Simulation summary

| Crystal | Space group | Case | observed | Functional | Remark | Average volume per atom [Å^3/atom] |
|---|---|---|---|---|---|---|
| HfTi2SiC4 | P3m1 | - | - | r2SCAN | - | 13.0 |
| HfThI8 | I-4m2 | - | - | CAM-B3LYP+SOC | - | 40.5 |
| BiInSb2S6 | Cm | at 8 GPa | - | PBEsol+D3(BJ) | - | 20.1 |
| Sc2AgGa3 | Pmm2 | - | - | r2SCAN | - | 18.0 |
| SrPbHf2O6 | Imm2 | - | - | SevenNet-0+D3(BJ) (machine-learned potential) | - | 13.8 |
| K2HfF4Cl2 | C2/m | - | - | r2SCAN+SOC | - | 20.4 |
| Pd2AgSn | Fm-3m | - | - | LAK | - | 18.1 |
| GeF4 (germanium(IV) fluoride) | I-43m | 1 GPa | GeF4 (I-43m) at ambient pressure: volume = 16.50 Å³/atom (diffraction) | rVV10 | - | 14.5 |
| Pt2Cu | P63/mmc | - | - | AM05 | - | 13.9 |
| Pb2GeSn | P3m1 | - | - | LDA | - | 32.1 |
| Al3Ni2 | Immm | under biaxial strain of +1% in the (100) plane | - | BEEF-vdW | - | 13.6 |
| Y6C3Se2S | C2/m | +1% biaxial strain in the (001) plane | - | r2SCAN | - | 20.1 |
| Rh3Si | P4/mmm | - | - | LDA | doubtful | 12.9 |
| ordered BeSnP0.5As1.5 | C2 | under biaxial strain of -1.5% in the (001) plane | - | rMS-RPBEl | - | 21.6 |
| Bi2O2Te | I4/mmm | - | - | MACE-MPA-0 (machine-learned potential) | - | 20.6 |
| ordered Si0.125Ge0.875 | Pmm2 | - | - | r2SCAN | - | 22.4 |